Crystal, Space group, experiment, Method, Atomic volume [Å³ per atom]
K2Er2B2TeO10, "P21/c, monoclinic", -, r2SCAN, 12.5
Hf5Si3, "P63/mcm, hexagonal", -, PBEsol, 18.0
Na2Au2Sn, "C2/c, monoclinic", -, r2SCAN, 23.5
K2Ga2Sb2O7, P-3, -, r2SCAN, 18.1
tungsten digermanide, "I4/mmm, tetragonal", -, r2SCAN, 15.1
MnCuGa, P63/mmc, -, r2SCAN+rVV10, 13.6
W4Mo, "I4/m, tetragonal", -, r2SCAN, 15.8
Hg4GeS6, Cc, -, r2SCAN, 24.3
Th3IrSe2, "C2/m, monoclinic", -, r2SCAN, 27.5
Ge5Te6, "R-3m, rhombohedral", -, HSE06+D3, 25.4
Ba2SrY2Cu2PtO10, C2/m, -, r2SCAN+U, 14.0
thorium oxytelluride, "P4/nmm, tetragonal", "volume 21.27 Å³/atom (100 K, diffraction)", HSE06, 24.4
Al2MoO6, "P42/mnm, tetragonal", -, r2SCAN+U, 9.6
monocalcium aluminate-II, -, volume 12.73 Å³/atom (diffraction), r2SCAN, 12.5
PbCl2-type thorium disulfide, -, volume 22.29 Å³/atom (diffraction), optB86b-vdW, 22.2
L12 Pd3Sn, Pm-3m, volume 15.71 Å³/atom (diffraction), r2SCAN, 16.1